Crystal & Symmetry & System & Functional & Volume [Å³ per atom] & measured \\
\hline
rock-salt ScN & - & - & PET-OMat-S (machine-learned potential) & 11.5 & volume 11.46 Å³/atom (diffraction) \\
Ba₂ZrTiO₆ & P4mm & superlattice, 2/2 stacking & PET-OMat-S (machine-learned potential) & 14.2 & - \\